Formula; Symmetry; Case; Method; Remark; Result; experiment
Ba2Sc2Sn2O; I4/mmm, No. 139; -; LAK; doubtful: so small a gap may close between the k-points; calculated band gap 0.06 eV; -
pyrite-type plumbic oxide; -; uniaxial ε_[001] = +4.5%, ε_⊥ = 0; r2SCAN; -; "mean distance to the nearest neighbour 2.199 Å; shortest distance from O to its first shell of neighbours 2.199 Å; longest distance from O to its first shell of neighbours 2.267 Å"; -
Ir2Ni; P-3m1, No. 164; +0.75% (11-20) biaxial strain; vdW-DF2; -; "density of states within about 0.2 eV of the Fermi level 1.318 states/eV per atom; mean Fermi velocity 3.925 10⁵ m/s"; -
Hg4S2SeTe; P-4m2, No. 115; -; r2SCAN; -; energy of formation -0.18 eV/atom; -
C2F6Hg2O6S2; P-1, No. 2; at p = 3 GPa; HSE06+D3(BJ); -; calculated smallest direct gap 4.958 eV; -
Ge4SeTe3; Pm; -1.6% uniaxial strain along [100]; r2SCAN+rVV10; -; calculated smallest direct gap 0.501 eV; -
ErCoC; P4_2/mmc, No. 131; +1.6% strain applied along the [100] axis; HSE06; -; calculated band gap 0.00 eV; -
SnCu2SeS2; C2/m, No. 12; -; PET-OMat-S (machine-learned potential); doubtful: it relaxed to a cell whose proportions differ from the given one's by over 8%; lowest optical phonon at the zone centre (negative if imaginary) 32.61 cm⁻¹; -
La2PdNiBi2; P-6m2; -; PET-OMat-S (machine-learned potential); -; volume 26.2 Å³/atom; -
CrSn2O6; P42/mnm; -; MACE-MPA-0 (machine-learned potential); -; volume 11.7 Å³/atom; -
C12H8Br2AuN4; P-1, No. 2; -; MS-B86bl; doubtful: it includes the strain energy of another functional's geometry; energy of formation 0.10 eV/atom; -
Y4SeS4; C2/m, No. 12; same cell size and shape as Sc4SeS4; PBEsol; -; density of states within about 0.2 eV of the Fermi level 0.284 states/eV per atom; -
strontium dibromide; P6_3/mmc, No. 194; -; SevenNet-l3i5 (machine-learned potential); -; volume 31.0 Å³/atom; SrBr2 (P4/n): volume 32.22 Å³/atom (diffraction)
WMo2S6; -; 2D form; HSE06; -; mean electron mass 0.34 m_e; -
VTaNbN3; P3m1; at 12 GPa; r2SCAN; -; change in volume -3.384 %; -
In4SSe3Te2; R3m, No. 160; same cell size and shape as Sb4SSe3Te2; TASK; -; density of states within about 0.2 eV of the Fermi level 0.080 states/eV per atom; -
Rh3AgCu2Al2; Pmmm, No. 47; -; MACE-MPA-0 (machine-learned potential); -; lowest optical phonon at the zone centre (negative if imaginary) 84.06 cm⁻¹; -
CoPd4Zn; P4/mmm, No. 123; -; SCAN+rVV10; doubtful: it includes the strain energy of another functional's geometry; energy of formation -0.23 eV/atom; -
LaCmBr3Cl3; P-6, No. 174; -1.5% strain applied along the [11-20] axis; PBEsol; -; net moment 0.88 μB/atom; -
KCd2Hg2As3; R-3m, No. 166; -; r2SCAN; -; density of states within about 0.2 eV of the Fermi level 0.040 states/eV per atom; -
ZnTe; P63/mmc; at 6 GPa; TM; -; volume 25.0 Å³/atom; ZnTe (F-43m) at ambient pressure: volume 28.22 Å³/atom (diffraction)
SrCaS2O8; R-3, No. 148; -1.6% strain applied along the [0001] axis; MVS; -; calculated smallest direct gap 7.464 eV; -
CuFe2Si; Fm-3m; -; r2SCAN; -; "density of states within about 0.2 eV of the Fermi level 0.875 states/eV per atom; mean Fermi velocity 3.523 10⁵ m/s; spin polarisation near the Fermi level -63.80 %; largest spin moment on one atom 2.485 μB"; -
Hf2Co4MgZn; Amm2; -; HISS; -; calculated band gap 0.00 eV; -
RbNdS2; R-3m, No. 166; -; PBEsol; -; "lattice constant a 4.142 Å; lattice constant c 22.62 Å; density 4.355 g/cm³; mean distance to the nearest neighbour 2.935 Å; shortest distance from Nd to its first shell of neighbours 2.808 Å; longest distance from Nd to its first shell of neighbours 2.808 Å"; a = 4.189, c = 22.89 Å (Guinier powder diffraction)
ScNbN2; P-6m2, No. 187; -; TASK; -; density of states within about 0.4 eV of the Fermi level 0.167 states/eV per atom; -
CIN; R3m, No. 160; at p = 4 GPa; r2SCAN+D3(BJ); doubtful; mean electron mass 0.79 m_e; -
Ba2Ag2Zn4GaPb; C2, No. 5; -; WC; -; density of states within about 0.2 eV of the Fermi level 0.470 states/eV per atom; -
C7H4Br2O; P2_1/m, No. 11; (010) in-plane biaxial strain of +3%, no out-of-plane cell relaxation; rVV10; -; "hole mass (harmonic mean over directions) 1.371 m_e; energy relative to the unstrained cell 2.434 meV/atom; mean in-plane stress, positive in tension 0.905 GPa"; -
Rb2CaMgSb2; P-4m2, No. 115; -; r2SCAN; -; energy of formation -0.86 eV/atom; -
SnSiO4; P312, No. 149; P312 atomic arrangement with 88% mixed pairs; PBEsol; -; "hole mass (harmonic mean over directions) 3.070 m_e; energy relative to the P63 order -0.838 meV/atom"; -
Sc2Sb2S3Te3; P2/m, No. 10; -; rev-vdW-DF2; -; energy of formation -0.91 eV/atom; -